* scandium ruthenium germanide ScRuGe (P-62m): r2SCAN, with independent particles film k at 365 nm 3.13, film RI at 365 nm 3.00
* barium cerium platinum oxide Ba2CePtO6 (Fm-3m): r²SCAN K_0 153 GPa
* defect chalcopyrite cadmium thioaluminate (I-4): r2SCAN+rVV10 K_0 46 GPa [measured: bulk modulus = 44.6 GPa (powder, high-pressure X-ray diffraction)]
* CdGa4Sb4S (R3m): Boltzmann equation in the hybrid HSE06 coherence (tunnelling) conductivity normalised to total κ_L at 300 K (HSE06 + BTE) 0.78 %, ratio of κ_L along the most conductive direction to that along the least conductive at 300 K (Boltzmann transport, HSE06) 1.46, phonon thermal conductivity κ_ph in the direction where it is lowest, from the Boltzmann equation with HSE06 at 300 K 8.94 W/m-K, mean relative phonon linewidth at 300 K (BTE, HSE06) 0.84 %, orientation-averaged phonon thermal conductivity at 300 K calculated with the HSE06 hybrid functional 11.7 W/m-K
* calcium indium antimonide Ca5In2Sb6 (Pbam), (120) facet: r2SCAN+rVV10 specific surface energy 0.8 J/m2
* silver magnesium indium selenide AgMg2InSe4 (I-42m): r2SCAN+rVV10 K_0 52 GPa
* BaLa2ZnO5 (I4/mcm): r2SCAN with independent particles and HSE06's gap, at 589 nm refractive-index anisotropy Δn at 589 nm (when below the direct energy gap) 0.019, index of refraction at λ = 589 nm (if hν is below the direct bandgap) 2.07
* half-Heusler TiPtSn (F-43m): a fit to the RPA's screening (on r2SCAN's bands) screening wavenumber 1.38 Å⁻¹
* Pr2AgSi3 (Imm2): r²SCAN formation energy from the elements -0.7 eV atom⁻¹
* cesium aluminate (Fd-3m), (111) facet: r²SCAN E_vac − E_VBM 3.0 eV
* BaIrIn4 (Pmma): r2SCAN, for the best-conducting or the mean polarisation (remark: above a zero of ε1 at 0.83 eV that is too damped to count) lowest plasmon energy for the electric field along the most conductive direction or averaged over directions 11.67 eV
* MnCo3Ge2 (P-3m1): GGA-PBEsol mean spin polarization of the phonon-limited electrical conductivity 94 %, maximum spin polarization of the phonon-limited current over all directions 95 %, absolute value of the average spin polarisation of the phonon-limited current 94 %, ρ_ph(300 K) along the most conductive axis 17.93 uOhm cm
* intermetallic Pd4Cu3 (C2/m), (421) facet: r²SCAN workfunction 4.9 eV
* Ge2Te3 (P-31m): Boltzmann equation in r2SCAN+rVV10 mean fractional phonon linewidth at T = 300 K from r²SCAN Boltzmann transport calculations 2.64 %
* Zn4TeS3 (P-43m), (210) facet: r²SCAN specific surface energy 0.7 J/m2
* silver aluminum tin sulfide AgAlSnS4 (I-4): r2SCANh calculated minimum direct band gap 2.90 eV, ρ 3.75 g/cm³, signed distance to the hull of all other phases (positive above) 25 meV/atom
* intermetallic NbNi4 (Imma): r²SCAN total magnetic moment per atom 0.0 Bohr magnetons per atom
* LaMoO4 (I41/a), (123) surface: r²SCAN specific surface energy 0.9 J/m2
* actinium vanadium oxide AcVO4 (I4_1/amd): r2SCAN+rVV10 K_0 111 GPa
* magnesium vanadium oxide Mg8V5O16 (P1): r2SCAN+U cell volume per atom 10 Å^3/atom
* europium gadolinium sulfide EuGd3S4 (Pmmm), temperature: 300, mass of: S, mass: 128.0: Boltzmann equation in r2SCAN, with S's mass set to 128 (remark: without scattering by electrons or spins; metallic, and in good metals electrons carry most of the heat; the lattice part leaves out scattering by electrons, so may be too high) b-direction κ_ph at 300 K from the Peierls–Boltzmann equation at the r²SCAN level, with one element assigned a different atomic mass 22.66 W/m-K, r²SCAN Boltzmann transport lattice thermal conductivity κ_lat along c at 300 K with an artificial mass for one element 18.79 W/m-K
* orthorhombic perovskite SmGaO3: r2SCAN+rVV10 highest AO figure of merit for longitudinal acoustic waves 0.62 10⁻¹⁵ s³/kg, maximum Brillouin figure of merit n⁷p²/(ρv) 6.0 10⁻⁹ m² s/kg, dn_avg/dP -1.02 10⁻³ per GPa, stress-optical constant C_max 3.05 per TPa
* zinc orthotitanate (C2/m): HSE06 calculated minimum direct band gap 4.05 eV [measured: Zn2TiO4 (cubic inverse spinel, Fd-3m): optical gap = 3.56 eV (direct Tauc plot, phase assigned within multiphase powder, diffuse reflectance Tauc plot)]
* intermetallic BaNiAl4 (Pmma): r²SCAN formation energy from the elements -0.4 eV atom⁻¹